{"compound": "Ba2 Ca1 Mo1 O6(100)", "space_group": "I4/m, tetragonal", "method": "r²SCAN+rVV10", "E_surf [J m-2]": 1.21}
{"compound": "Pd2Cd3", "space_group": "P4132", "method": "r²SCAN+rVV10", "heat of formation [eV/atom]": -0.31}
{"compound": "Ag33 Cl2 Rb4", "space_group": "P-3, trigonal", "method": "r²SCAN+rVV10", "heat of formation [eV/atom]": -0.20}
{"compound": "Cu1 Li1 Ni1 Sb2 Zn1", "space_group": "P4/nmm, tetragonal", "method": "r²SCAN+rVV10", "cell volume per atom [Å3/atom]": 16.8}
{"compound": "Mg1 O6 Si1 Y2", "space_group": "P2_1/c, monoclinic", "method": "DFT (r2SCAN)", "cell volume per atom [Å3/atom]": 10.3}
{"compound": "O24 Sr1 V6 Y5", "space_group": "I-4m2, tetragonal", "method": "r²SCAN+U", "bulk modulus B0 [GPa]": 126}
{"compound": "Mg2IrSi", "space_group": "R3m", "method": "DFT (r2SCAN)", "theoretical density [g/cm³]": 6.58, "cohesive energy per atom [eV/atom]": 4.33, "electronic DOS g(EF) [per eV per atom]": 0.227}
{"compound": "LuY3Cu4Mg12S20", "space_group": "Pmm2", "method": "DFT (r2SCAN)", "heat of formation [eV/atom]": -1.60}
{"compound": "Co3 N4 Si1(010)", "space_group": "Pmn2_1, orthorhombic", "system": "slab: large", "method": "DFT (r2SCAN)", "Cl adsorption energy (r2SCAN) [eV]": -0.99}
{"compound": "Rb2HgSe2", "space_group": "I4/mmm", "method": "r²SCAN+rVV10", "calculated smallest direct band-gap energy Eg,dir [eV]": 2.03}
{"compound": "Co1 U6", "space_group": "I4/mcm, tetragonal", "method": "DFT (r2SCAN)", "heat of formation [eV/atom]": 0.00}
{"compound": "As1 Ga1 O4", "space_group": "P2_1/c, monoclinic", "measured": "As1 Ga1 O4 (P3121): volume = 13.61 Å³/atom (173 K, diffraction)", "method": "r²SCAN+rVV10", "cell volume per atom [Å3/atom]": 9.4}
{"compound": "K1 Mn1 O8 W2", "space_group": "P-1, triclinic", "method": "DFT (r2SCAN)", "highest magnetic moment on any atom [μB]": 3.21, "saturation magnetisation μ_0M_s [T]": 0.00, "energy change from FM to the most stable non-FM ordering [meV per magnetic atom]": -11}
{"compound": "Al1 Be1 Li1 S4 Zn1", "space_group": "Pc, monoclinic", "method": "DFT (r2SCAN)", "calculated band-gap energy [eV]": 4.11}
{"compound": "Cr1 O15 Re2 Ta2(001)", "space_group": "P-1, triclinic", "method": "band alignment in G0W0 (on r²SCAN's bands)", "remark": "the crystal distorts in a learned potential", "G0W0 ionization potential [eV]": 9.80, "EA (G0W0, most stable surface) [eV]": 7.23}
{"compound": "K2NaBiO4", "space_group": "P2/c", "system": "(10-1) surface, against: water", "method": "band alignment in G0W0 (on r²SCAN's bands)", "G0W0 ionization potential [eV]": 5.93, "G0W0 electron affinity [eV]": 2.66, "CBM energy above the H⁺/H₂ redox level at pH 7 (G₀W₀) [eV]": 1.37, "G0W0 driving force for oxygen evolution at pH 7 [eV]": 0.67, "limiting driving force for water splitting at pH 7 on the most stable surface (G0W0) [eV]": 0.67}
{"compound": "RuGe", "space_group": "Pm-3m", "method": "DFT (r2SCAN)", "Wulff-averaged surface energy [J m-2]": 1.33, "degree of flatness of the equilibrium particle shape": 1, "elongation of the Wulff shape": 1, "ECS sphericity": 0.94, "energy of formation of a 5 nm nanocrystal [eV/atom]": -0.069}
{"compound": "Al1 Ga1 Na2 Se4", "space_group": "I-42m, tetragonal", "method": "HSEsol", "net magnetic moment μ [μ_B/atom]": 0.00}
{"compound": "CsYSeS", "space_group": "P21/m", "method": "DFT (r2SCAN)", "net magnetic moment μ [μ_B/atom]": 0.00}
{"compound": "Al2 Bi2 O3 Sr3", "space_group": "R32, rhombohedral", "method": "DFT (r2SCAN)", "cell volume per atom [Å3/atom]": 24.6}
{"compound": "Li2 O10 U1 W2(100)", "space_group": "P-1, triclinic", "method": "DFT (r2SCAN)", "E_surf [J m-2]": 0.34}
{"compound": "Ba2(BO3)I", "space_group": "P-3m1", "method": "hybrid DFT (HSE06)", "calculated band-gap energy [eV]": 5.27}
{"compound": "Ni4 O9 Ta2", "space_group": "P-3c1, trigonal", "method": "r²SCAN+U", "bulk modulus B0 [GPa]": 192}
{"compound": "Fe2 O3", "space_group": "Pbca, orthorhombic", "measured": "Fe2 O3 (trigonal, R-3c): density = 5240 kg/m³, or 5.24 g/cm³ (293 K)", "method": "r²SCAN+U", "theoretical density [g/cm³]": 5.30, "formation energy with respect to competing phases [meV atom⁻¹]": 32}